Computed values

At the MACE-MPA-0 (machine-learned potential) level, TaGaB4 (space group Pmmm, orthorhombic) (remark: doubtful: it relaxed to a cell whose proportions differ from the given one's by over 8%; without LO-TO splitting) shows a highest-frequency Γ mode without LO–TO splitting of 837 cm-1.

At the MACE-MPA-0 (machine-learned potential) level, Hg3ZnS2Se2 (space group Cm, monoclinic) (remark: without LO-TO splitting) shows a highest-frequency Γ mode without LO–TO splitting of 254 cm-1.

At the DFT-PBEsol level, rutile GeO2 (space group P42/mnm) (remark: without LO-TO splitting) shows a highest-frequency Γ mode without LO–TO splitting of 817 cm-1. Measurements on GeO2 (P42/mnm) find a highest zone-centre phonon of 873 cm⁻¹ (rutile-type, 300 K, micro-Raman spectroscopy).

At the rev-vdW-DF2 level, BN (space group Fmm2) (remark: without LO-TO splitting) shows a highest-frequency Γ mode without LO–TO splitting of 1342 cm-1. In experiments on BN (hexagonal, P63/mmc), the highest zone-centre phonon is 1370 cm⁻¹ (Lorentz oscillator parameters from literature infrared data).

At the DFT-PBE level, WO3 (space group P4/nmm, tetragonal) (remark: without LO-TO splitting) shows a highest-frequency Γ mode without LO–TO splitting of 1027 cm-1.

At the PET-MAD-S 1.6 (machine-learned potential) level, Cd3BeS3Se (space group P3m1, trigonal) (remark: without LO-TO splitting) shows a highest-frequency Γ mode without LO–TO splitting of 546 cm-1.

According to DFT-PBEsol, AlBN2 (space group P-4m2, tetragonal) (+2% biaxial strain in the (110) plane, other dimensions held) (remark: without LO-TO splitting) has a highest-frequency Γ mode without LO–TO splitting of 907 cm-1.

According to DFT-PBEsol, diamond (C) (remark: without LO-TO splitting) has a highest-frequency Γ mode without LO–TO splitting of 1306 cm-1. In the lab, it shows a highest zone-centre phonon of 1332 cm⁻¹ (diamond, single crystal, Raman).

According to DFT-PBEsol, Ru2FeV (space group Fm-3m, cubic) (remark: without LO-TO splitting) has a highest-frequency Γ mode without LO–TO splitting of 232 cm-1.

According to DFT-PBE, Pb2PdO3 (space group Immm) (remark: without LO-TO splitting) has a highest-frequency Γ mode without LO–TO splitting of 550 cm-1.

According to DFT-PBEsol, CdSnPbCl6 (space group P312, trigonal) (remark: without LO-TO splitting) has a highest-frequency Γ mode without LO–TO splitting of 250 cm-1.

According to DFT-PBEsol, rhombohedral GeSe (+2% biaxial strain in the (0001) plane, other dimensions held) (remark: without LO-TO splitting) has a highest-frequency Γ mode without LO–TO splitting of 118 cm-1. As measured, unstrained GeSe (gamma, hexagonal layered, P63mc) has a highest zone-centre phonon of 269 cm⁻¹ (Raman spectroscopy).

According to MACE-MPA-0 (machine-learned potential), B3N2P (space group Imm2, orthorhombic) (remark: without LO-TO splitting) has a highest-frequency Γ mode without LO–TO splitting of 686 cm-1.

According to SevenNet-l3i5 (machine-learned potential), HfMoCN (space group P3m1, trigonal) (remark: without LO-TO splitting) has a highest-frequency Γ mode without LO–TO splitting of 758 cm-1.

According to DFT-PBEsol, Li3N (space group P6/mmm, hexagonal) (+1% uniaxial strain along [0001]) (remark: without LO-TO splitting) has a highest-frequency Γ mode without LO–TO splitting of 654 cm-1.

At the GFN1-xTB (tight binding) level, lonsdaleite Ge (+1% uniaxial strain along [11-20], other dimensions held) (remark: without LO-TO splitting) shows a highest-frequency Γ mode without LO–TO splitting of 228 cm-1. In experiments on unstrained Ge (4-layer polytype, P63/mmc), the highest zone-centre phonon is 299 cm⁻¹ (powder, Raman).